First-principles data

Q: What does MPB, on r2SCAN with the gap of HSE06 give for HgGa4P4Se [R3m]?
A: The smallest centre-to-centre separation of a waveguide pair at λ = 1550 nm is 1170 nm.

Task: estimate the isotropic Eliashberg theory in r2SCAN result for Ti2Ag5 [I4/mmm].
Answer: superconducting critical temperature T_c from the isotropic Eliashberg equations 0.0 K

Task: estimate the DFT (r2SCAN) result for the (001) surface of Ti3Zn2Ga [Cmmm].
Answer: surface energy γ 2.12 J/m²

Q: What does r2SCAN+rVV10 give for PuBi2 [Cmcm]?
A: The highest magnetic moment on any atom is 5.26 μB, the net magnetization is 0.00 T, the magnitude of the spin polarization at the Fermi level is 0.00 % and the energy advantage of parallel spin alignment over the best alternative arrangement is -51 meV per magnetic atom.

Task: estimate the DFT (r2SCAN) result for Pd5Se4(001) surface [P2_1/c, no. 14].
Answer: surface energy γ 0.57 J/m²

Q: What does DD-r2SCANH with spin-orbit coupling give for GaInS3 [Cmc2_1, no. 36]?
A: The lowest direct band-to-band transition energy minus band gap in DD-r2SCANH is 0.14 eV.

Task: estimate the r2SCAN+rVV10 result for RbCd4As3 [R-3m].
Answer: cell volume per atom 26.7 Å3/atom
Measurements on it find a volume of 26.70 Å³/atom (200 K, diffraction).

Q: What does r2SCAN+U give for F6K2MoNa [Fm-3m, no. 225] (remark: the magnetic order is undecided)?
A: The highest magnetic moment on any atom is 1.72 μB, the net magnetization is 0.23 T and the energy advantage of parallel spin alignment over the best alternative arrangement is 0.0 meV per magnetic atom.

Task: estimate the DFT (r2SCAN) result for Ca2In2S5 [Pnma].
Answer: ΔE_f -1.46 eV per atom

Q: What does hybrid DFT (HSE06) give for Mg2N3Nb [C2/c, no. 15]?
A: The κ_L along the highest-κ_L direction (BTE, HSE06, 300 K) is 31.90 W m-1 K-1 and the fraction of bulk lattice thermal conductivity retained at a grain size of 50 nm at 300 K (HSE06) is 39.6 %.

Task: estimate the DFT (r2SCAN) result for Ge2Ir4Sr [P4_2/mnm, no. 136].
Answer: shear modulus of elasticity 83 GPa and Young's modulus E 216 GPa

Task: estimate the r2SCAN+U result for CuF6Sn [P-1, no. 2] (remark: the magnetic order is undecided).
Answer: magnetic moment per atom 0.00 μB per atom

Task: estimate the r2SCAN+rVV10, for the best-conducting or the mean polarisation result for Pd8Se [I4/mmm] (remark: above a zero of ε1 at 0.72 eV that is too damped to count).
Answer: energy of the lowest-lying plasmon mode for the most conducting or the mean polarization 23.65 eV

Task: estimate the DFT (r2SCAN) result for Ba3CoO5 [I4/mcm, no. 140].
Answer: bulk modulus 78 GPa

Q: What does r2SCAN+rVV10 give for ZrNi2Al5 [I4/mmm]?
A: The volumetric mass density is 4.96 g/cm^3, the E_hull (compound itself excluded from the hull) is -1 meV atom⁻¹, the atomisation energy per atom is 4.93 eV per atom and the DOS at the Fermi level is 0.29 per eV per atom.

Q: What does DFT-PBEsol give for IPZn2 [I-42d, no. 122] (temperature: 300)?
A: The κ_L in the highest-conductivity direction (BTE, PBEsol, 300 K) is 1.81 W m-1 K-1, the PBEsol-BTE mean phonon thermal conductivity at 300 K neglecting phonon-isotope scattering is 1.71 W m-1 K-1, the 4ph share of the total scattering rate of heat-carrying phonons in a PBEsol phonon BTE calculation at 300 K is 21.7 %, the Λ_50 (PBEsol phonon BTE, 300 K) is 18.1 nm, the κ_lat (a axis, 300 K, PBEsol BTE) is 1.63 W m-1 K-1 and the PBEsol phonon thermal conductivity in the b direction at 300 K from Boltzmann transport theory is 1.63 W m-1 K-1.

Q: What does DFT (r2SCAN) give for Co2VAl [Fm-3m]?
A: The highest magnetic moment on any atom is 1.12 μB, the net magnetization is 0.50 T, the magnitude of the spin polarization at the Fermi level is 100 % and the energy advantage of parallel spin alignment over the best alternative arrangement is 105 meV per magnetic atom.
In experiments on it, the ordered moment is 0.92 μB (for Co) and the saturation moment per atom is 0.4875 μB.

Task: estimate the DFT (r2SCAN) result for O9Sr4Ta2 [P-3c1, no. 165].
Answer: static dielectric constant κ 13.5
Experimentally, O9Sr4Ta2 (phase not stated) has a static permittivity of 38 (ceramic, microwave frequency).

Task: estimate the DFT (r2SCAN) result for HfN2Zn [Pna2_1, no. 33].
Answer: magnetic moment per atom 0.00 μB per atom

Q: What does Meep, on r2SCAN give for CHf3N2 [Immm, no. 71]?
A: The WGP extinction ratio at 365 nm is 6.6 dB and the wire-grid transmission for the passed polarisation at 365 nm is 74 %.

Task: estimate the r2SCAN, with independent particles result for C3HfTa2 [Immm, no. 71].
Answer: film extinction coefficient at 193 nm 2.13 and optical constant n of the film at a wavelength of 193 nm 2.09

Q: What does r2SCAN+rVV10 give for Al2Mg2Te5 [P-3m1, no. 164]?
A: The bulk modulus is 32 GPa.

Q: What does r2SCAN, with independent particles give for beta-AlLi [Fd-3m, no. 227]?
A: The film extinction coefficient at 193 nm is 1.91, the optical constant n of the film at a wavelength of 193 nm is 0.27 and the thickness giving an optical density (OD) of 3 at a wavelength of 193 nm is 63 nm.

Q: What does DFT (r2SCAN) give for CuDySn2 [Cmcm, no. 63]?
A: The cell volume per atom is 22.6 Å3/atom.